Calculated properties

HSE06 run on Cs4Mg3Br4Cl6 [I4/mmm, no. 139] finished: calculated minimum vertical gap between the valence and conduction bands = 5.19 eV, calculated Eg (with SOC) = 4.87 eV
HSE06 run on neodymium(III) nitride [P63mc, no. 186] (remark: 4f levels left out) finished: calculated minimum vertical gap between the valence and conduction bands = 2.57 eV
HSE06 run on GaRh3O6 [Pc, no. 7] finished: calculated minimum vertical gap between the valence and conduction bands = 2.78 eV
HSE06 run on CdBe4Se5 [I-4m2, no. 119] finished: calculated minimum vertical gap between the valence and conduction bands = 3.27 eV
HSE06 run on ordered Cd0.375Zn0.625Br2 [C2, no. 5] finished: calculated minimum vertical gap between the valence and conduction bands = 4.07 eV
HSE06 run on BaSnS3 [Pnma, no. 62] finished: calculated minimum vertical gap between the valence and conduction bands = 1.95 eV
r²SCAN run on 2H delafossite CuCoO2 finished: calculated minimum vertical gap between the valence and conduction bands = 1.55 eV
HSE06 run on AgZn2GaTe4 [I-42m, no. 121] finished: calculated minimum vertical gap between the valence and conduction bands = 1.66 eV
HSE06 run on Cs3SrSiSe2S2I [P21/c, no. 14] finished: calculated minimum vertical gap between the valence and conduction bands = 3.82 eV, calculated Eg (with SOC) = 3.75 eV
HSE06 run on CdIn2SiP4 [I-42m, no. 121] finished: calculated minimum vertical gap between the valence and conduction bands = 2.06 eV, calculated Eg (with SOC) = 2.05 eV
HSE06 run on ZnN2O2F4 [C2/m] finished: calculated minimum vertical gap between the valence and conduction bands = 3.03 eV
HSE06 run on RuAsTe [P21/c, no. 14] finished: calculated minimum vertical gap between the valence and conduction bands = 1.15 eV
r2SCAN+rVV10 run on zinc diselenite [Pbcn, no. 60] finished: calculated minimum vertical gap between the valence and conduction bands = 3.50 eV
HSE06 run on K2PdV2O7 [C2/c, no. 15] finished: calculated minimum vertical gap between the valence and conduction bands = 3.01 eV, calculated Eg (with SOC) = 2.98 eV
HSE06 run on CdZn2S3 [Cc, no. 9] finished: calculated minimum vertical gap between the valence and conduction bands = 2.82 eV
HSE06 run on Cu2CdSiS4 [I-42m, no. 121] finished: calculated minimum vertical gap between the valence and conduction bands = 2.30 eV, density = 4.23 g/cm³, decomposition energy (negative if stable) = -28 meV atom⁻¹; vs measured: Cu2CdSiS4 (Pmn21): optical gap 2.52 eV (at an unstated temperature, by diffuse reflectance spectroscopy); Cu2CdSiS4 (orthorhombic, Pmn21): density 4.27 g/cm³ (X-ray density)
HSE06 run on ordered SnTe0.6Se0.2S0.2 [R3m, no. 160] finished: calculated minimum vertical gap between the valence and conduction bands = 0.13 eV
HSE06 run on BiRuIrTeSeS [P21, no. 4] finished: calculated minimum vertical gap between the valence and conduction bands = 1.40 eV
HSE06 run on ordered Mg0.75Cd0.25O [Pmn21, no. 31] finished: calculated minimum vertical gap between the valence and conduction bands = 3.86 eV, calculated Eg (with SOC) = 3.74 eV, density = 4.04 g/cm³, decomposition energy (negative if stable) = 76 meV atom⁻¹
r²SCAN run on Li3GeAs3Te7 [P1, no. 1] finished: calculated minimum vertical gap between the valence and conduction bands = 1.02 eV
r2SCAN+rVV10 run on ordered CdTe0.25Se0.25S0.5 [I-42m, no. 121] finished: calculated minimum vertical gap between the valence and conduction bands = 1.09 eV
HSE06 run on ordered Ga0.5Al0.5I2 [P212121, no. 19] finished: calculated minimum vertical gap between the valence and conduction bands = 4.04 eV
HSE06 run on HgCd2SeS2 [Imm2, no. 44] finished: calculated minimum vertical gap between the valence and conduction bands = 1.21 eV
HSE06 run on Na2BaS2 [P-3m1] finished: calculated minimum vertical gap between the valence and conduction bands = 4.00 eV, density = 3.04 g/cm³, decomposition energy (negative if stable) = 5 meV atom⁻¹
r2SCAN+U run on SrCu2O4 [Fmmm, no. 69] finished: calculated minimum vertical gap between the valence and conduction bands = 1.38 eV
HSE06 run on bismuth sesquioxide [Fd-3m, no. 227] finished: calculated minimum vertical gap between the valence and conduction bands = 4.22 eV; vs measured: Bi2O3 (β, tetragonal, P-421c): band gap 2.58 eV
HSE06 run on CsAcSiO4 [P212121, no. 19] finished: calculated minimum vertical gap between the valence and conduction bands = 6.44 eV, calculated Eg (with SOC) = 6.41 eV
HSE06 run on Ba4Ca2NdAgHf8O24 [P1, no. 1] (remark: 4f levels left out) finished: calculated minimum vertical gap between the valence and conduction bands = 5.02 eV
HSE06 run on CsCuPSe3 [P21/c, no. 14] finished: calculated minimum vertical gap between the valence and conduction bands = 2.66 eV, calculated Eg (with SOC) = 2.42 eV
r2SCANh run on Ge2Si [P43212, no. 96] finished: calculated minimum vertical gap between the valence and conduction bands = 1.53 eV, calculated Eg (with SOC) = 1.50 eV, density = 4.83 g/cm³, decomposition energy (negative if stable) = 199 meV atom⁻¹
HSE06 run on yttrium oxytelluride [P-3m1, no. 164] finished: calculated minimum vertical gap between the valence and conduction bands = 1.62 eV, calculated Eg (with SOC) = 1.19 eV
HSE06 run on wurtzite beryllium telluride [P63mc, no. 186] finished: calculated minimum vertical gap between the valence and conduction bands = 3.51 eV, calculated Eg (with SOC) = 2.60 eV; vs measured: BeTe (F-43m): band gap 2.8 eV; BeTe (zinc blende, F-43m): smallest direct gap 4.1 eV (300 K, optical reflection)